{"formula": "monoclinic TiAg₂O₃", "sg": "C2/m, no. 12", "xc": "DFT-r2SCAN", "r2SCAN electronic dielectric constant": 6.79}
{"formula": "tetragonal Bi₂In₄NiPa₂", "sg": "I4/mmm, no. 139", "xc": "DFT-r2SCAN", "mean atomic volume [A^3/atom]": 25.3}
{"formula": "rhombohedral GaMgF₃", "sg": "R3m, no. 160", "xc": "DFT-r2SCAN", "ΔEf [eV atom⁻¹]": -2.88}
{"formula": "KBi2F7", "sg": "R-3m", "xc": "DFT-HSE06", "computed energy gap [eV]": 5.94}
{"formula": "CsCaP", "sg": "R-3m", "xc": "r2SCAN+rVV10", "computed energy gap [eV]": 1.46}
{"formula": "PbCl2-type BaBrCl", "sg": "Pnma", "xc": "r2SCAN+rVV10", "ΔEf [eV atom⁻¹]": -2.83}
{"formula": "tetragonal Sn₂Nb₄MgGe", "sg": "I4/mcm, no. 140", "xc": "DFT-r2SCAN", "density [g cm⁻³]": 7.95, "energy of cohesion [eV atom⁻¹]": 4.98, "N(EF) [per eV per atom]": 0.544}
{"formula": "Ag(100)/MgO/MnO/MgO under 0.3% compressive strain", "xc": "r2SCAN", "φ [eV]": 2.70, "ordering energy [meV]": 44.2, "2D stress of the film [N/m]": -2.77, "work of separation per unit area [J/m²]": 0.766}
{"formula": "trigonal Tl₂Cs₃Br₉", "sg": "P3̄m1, no. 164", "xc": "DFT-HSE06", "computed smallest direct gap [eV]": 0.89}
{"formula": "trigonal Ni₄Mn₃Sb₃", "sg": "P3m1, no. 156", "xc": "DFT-r2SCAN", "mean atomic volume [A^3/atom]": 15.8}
{"formula": "EuF3", "sg": "P63/m", "xc": "a learned potential, on slabs that it relaxed and DFT didn't", "weighted surface energy ⟨γ⟩ from the Wulff construction (slabs optimised with an ML potential, not with DFT) [J/m²]": 0.58, "surface area share of the dominant form in the equilibrium morphology (slabs relaxed by ML potential, not DFT) [%]": 55, "Wulff shape flatness (MLIP-relaxed slabs, no DFT relaxation)": 1, "elongation of the Wulff polyhedron based on surface slabs relaxed by a machine-learned force field instead of DFT": 1.28, "ECS sphericity from MLFF-relaxed slabs without DFT relaxation": 0.92}
{"formula": "GaAs: GaAs with 1 B and 2 H added, and 1 Ga removed, in charge state −2, structure d2c1b4", "xc": "PBEsol", "energy referenced to the starting point [eV]": -0.76}
{"formula": "orthorhombic Nb₄KRb₃N₈", "sg": "P2₁2₁2₁, no. 19", "case": "Zr on the Nb site (ZrNb)", "xc": "r2SCAN, against HSE06's band edges", "acceptor CTL w.r.t. VBM [eV]": 0.24, "trap depth of the deepest defect level, relative to the nearest band edge [eV]": 0.24}
{"formula": "NaCl-type CuI", "xc": "r2SCAN+D4", "mean atomic volume [A^3/atom]": 22.9, "experimental value": "CuI (F-43m): volume = 27.74 Å³/atom (diffraction)"}
{"formula": "orthorhombic HgIBr", "sg": "Pmmn, no. 59", "xc": "DFT-HSE06", "computed energy gap [eV]": 1.88, "experimental value": "HgIBr (alloy, Cmc21): band gap = 2.7 eV (approximate absorption edge from UV-vis diffuse reflectance)"}
{"formula": "rhombohedral YLiS₂", "sg": "R3̄m, no. 166", "case": "(0001)-oriented surface", "xc": "DFT-r2SCAN", "ionization potential (IP) [eV]": 4.99}
{"formula": "rhombohedral Zn₂₅CdOS₂₅", "sg": "R3, no. 146", "xc": "DFT-PBEsol", "mean atomic volume [A^3/atom]": 19.1}
{"formula": "tetragonal WCu₂Se₄", "sg": "I4̄2m, no. 121", "xc": "DFT-HSE06", "computed smallest direct gap [eV]": 2.08}
{"formula": "tetragonal MnKO₄", "sg": "I4̄2m, no. 121", "xc": "r2SCAN+U", "mean atomic volume [A^3/atom]": 17.6, "experimental value": "MnKO4 (Pnma): volume = 16.20 Å³/atom (diffraction)"}
{"formula": "monoclinic SnCu₂F₆", "sg": "C2/m, no. 12", "xc": "DFT-HSE06", "computed energy gap [eV]": 1.54}
{"formula": "rhombohedral Ga₁₅Mg₂Li₁₅O₃₂", "sg": "R3̄m, no. 166", "xc": "DFT-HSE06", "computed energy gap [eV]": 5.71}
{"formula": "chalcopyrite AlCuS₂", "sg": "I4̄2d, no. 122", "xc": "a fit to the RPA's screening (on r2SCAN's bands)", "screening parameter [Å⁻¹]": 1.29}
{"formula": "orthorhombic BOF", "sg": "Pmn2₁, no. 31", "case": "(110)-oriented surface", "xc": "r2SCAN+D4", "surface energy [J/m²]": 0.21}
{"formula": "orthorhombic Hf₅Sc₃Sb₄", "sg": "Amm2, no. 38", "xc": "r2SCAN+rVV10", "magnetic moment per atom [Bohr magnetons per atom]": 0.00}